First-principles data

[MACE-MPA-0 (machine-learned potential)] monoclinic SrAuNaSe2 in P2/c: E_form = -1.2 eV per atom
[r²SCAN-L] trigonal RuZr2 in P-3m1: E_form = -0.3 eV per atom
[DFT-LDA] rhombohedral NbTa3Te8 in R-3m: E_form = -0.4 eV per atom
[DFT-LDA] trigonal Sn2S2SeTe in P3m1: E_form = -0.3 eV per atom
[HSE06 hybrid DFT] tetragonal Pb2SSe in I-42d: E_form = -0.4 eV per atom
[HSE06 hybrid DFT] monoclinic Pt2ZrGe3 in Pm: E_form = -0.4 eV per atom
[DFT-LDA] monoclinic In2ZnGeN4 in Pm: E_form = -0.3 eV per atom
[PET-OMat-S (machine-learned potential)] tetragonal Pt2Si in I4/mmm: E_form = -0.7 eV per atom [expt.: formation enthalpy -0.64 eV/atom (298.15 K, calorimetry)]
[OFR2] beta-Ti3Au in Pm-3n (remark: doubtful: it includes the strain energy of another functional's geometry): E_form = -0.4 eV per atom
[DFT (PBEsol)] trigonal V3Ta2TiN6 in P3m1: E_form = -1.3 eV per atom
[rVV10] tetragonal Ta4Ti4Se3S in I4mm: E_form = -0.8 eV per atom
[PET-MAD-S 1.6+D3(BJ) (machine-learned potential)] AlGaNP in P1: E_form = -0.6 eV per atom
[HSE06+D3(BJ)] trigonal SbSCl in P3m1: E_form = -0.5 eV per atom
[r2SCAN meta-GGA] cubic Co4FeZr in F-43m: E_form = -0.2 eV per atom
[HSE06 hybrid DFT] tetragonal GaZrGe2 in I4/mmm: E_form = -0.3 eV per atom
[HSE06 hybrid DFT] Ca3MoO6 in R-3: E_form = -2.7 eV per atom
[DFT (PBEsol)] trigonal Cu3Ti2Hf in P-3m1: E_form = -0.1 eV per atom
[WC] trigonal RbGeO6I in P312: E_form = -1.0 eV per atom
[DFT (PBEsol)] triclinic Ca2SiGe3O10 in P-1: E_form = -2.3 eV per atom
[r²SCAN+rVV10] monoclinic Hg3SSe2 in C2/c: E_form = -0.2 eV per atom
[r2SCAN meta-GGA] orthorhombic PbGe3O8 in Cmmm: E_form = -1.6 eV per atom
[DFT-LDA] Mg3ZnSe2Te2 in R3m: E_form = -0.9 eV per atom
[DFT (PBEsol)] orthorhombic AgLuFr2I3Br3 in Fmm2: E_form = -1.5 eV per atom
[TM] tetragonal BiZrY in I4/mmm: E_form = -0.7 eV per atom